Compound & Symmetry & System & Theory & Atomic volume [A^3/atom] & experimental value \\
\hline
La₂MnCo₆ & #141 & - & DFT-PBE & 15.3 & - \\
wolframite-type MnMoO₄ & - & - & r2SCAN+U+rVV10 & 11.3 & MnMoO4 (C2/m): volume = 14.23 Å³/atom (diffraction) \\
ZrCr₂B₆ & #191 & ISPIN = 1 & DFT-r2SCAN & 8.3 & - \\
SiH4 & P21/c & - & r2SCAN+rVV10 & 12.2 & - \\
Cs₃Co₂Fe₂O₈ & #3 & - & r2SCAN+U & 19.2 & - \\
NaSb2 & C2/m & - & DFT-HSE06 & 31.1 & - \\
La2ReO6 & I4/mmm & - & DFT-PBE & 14.1 & - \\
PbBe(OH)₄ & #5 & - & r2SCAN+rVV10 & 8.8 & - \\
Mn(CN)₂ & #215 & - & DFT-r2SCAN & 22.4 & - \\
KVHCl₂ & #63 & - & r2SCAN+rVV10 & 20.3 & - \\
NaPd2AlO6 & C2/m & - & r2SCAN+rVV10 & 12.4 & - \\
CaMn₂TeCl₄ & #164 & - & PBE+U & 29.4 & - \\
cubic MgZrF₆ & - & - & DFT-r2SCAN & 15.8 & - \\
CaY3Co2N6 & Cm & - & DFT-r2SCAN & 12.6 & - \\
Li₂CuGaP₂ & #122 & - & DFT-r2SCAN & 14.9 & - \\
Mg2AlNbO6 & R3 & - & DFT-PBE & 10.5 & - \\